Computed values

| Crystal | Symmetry | System | Method | Remark | Result | observed |
|---|---|---|---|---|---|---|
| rock-salt SrO | Fm-3m | +0.75% uniaxial strain along [001] | HSE06 | - | calculated minimum direct band gap 4.845 eV | unstrained SrO (NaCl type, Fm-3m): smallest direct gap 5.79 eV (single crystal, 2 K, direct gap at X point) |
| NiGaSn | F-43m | - | PBEsol | - | bulk modulus B 104 GPa | - |
| monoclinic CsAlTe₂ | C2/c, no. 15 | - | r²SCAN+D3(BJ) | - | reciprocal of the direction-averaged inverse hole effective mass 0.880 m_0 | - |
| tetragonal Mg₂AgAlS₄ | I4̄2m, no. 121 | - | r²SCAN | - | c33 77.09 GPa; c44 30.27 GPa; Voigt-Reuss-Hill Poisson ratio ν_VRH 0.351; polycrystalline P-wave velocity 5.624 km/s; polycrystalline shear wave velocity 2.692 km/s; θ_D from elastic constants 322.3 K | - |
| orthorhombic ordered PrZnAl₂Si₀.₅Ge₀.₅ | Amm2, no. 38 | - | PET-OMat-S (machine-learned potential) | - | formation energy from the elements -0.41 eV per atom | - |
| Sc4C2SSe | P-6m2 | - | PBEsol | - | cell volume per atom 15.4 Å³ per atom | - |
| monoclinic Ag₂SiO₃ | P2₁/c, no. 14 | - | PBEsol | without LO-TO splitting | top zone-centre optical mode 963 cm⁻¹ | - |
| tetragonal Ba₂SrLa₃Ca₆ | I4mm, no. 107 | (110) biaxial strain, ε = -1.5% | HSE06 | - | cell volume per atom 46.4 Å³ per atom | - |
| monoclinic CsRbCaThSe₄ | P2/m, no. 10 | - | r²SCAN | doubtful | reciprocal of the direction-averaged inverse hole effective mass 0.771 m_0 | - |
| Ga4BP5 | I-4m2 | - | HSE06 | - | calculated band-gap energy 1.42 eV | - |
| trigonal ScGa₄AlP₆ | P3m1, no. 156 | - | PET-OMat-S (machine-learned potential) | without LO-TO splitting | top zone-centre optical mode 439 cm⁻¹ | - |
| NiAs-type AlAs | P6₃/mmc, no. 194 | (0001) biaxial strain, ε = -2.4% | GFN1-xTB (tight binding) | doubtful: it relaxed to a cell whose proportions differ from the given one's by over 8%; without LO-TO splitting | top zone-centre optical mode 295 cm⁻¹ | unstrained AlAs (zinc blende, F-43m): highest zone-centre phonon 363 cm⁻¹ (Raman) |
| rhombohedral HgGeO₃ | R3̄c, no. 167 | - | WC | - | cell volume per atom 10.9 Å³ per atom | - |
| trigonal ordered VS₀.₅Te₁.₅ | P3̄m1, no. 164 | - | r²SCAN+rVV10 | - | formation energy from the elements -0.56 eV per atom | - |
| Mo8NbW | P-1 | on the lattice of Mo8CrW | PET-OMat-S (machine-learned potential) | - | lowest optical phonon frequency at Γ (imaginary shown as negative) 147.0 cm⁻¹ | - |
| orthorhombic ordered MnFeHf₀.₅Zr₀.₅Si₂ | C222, no. 21 | - | r²SCAN | - | lowest optical phonon frequency at Γ (imaginary shown as negative) 110.9 cm⁻¹ | - |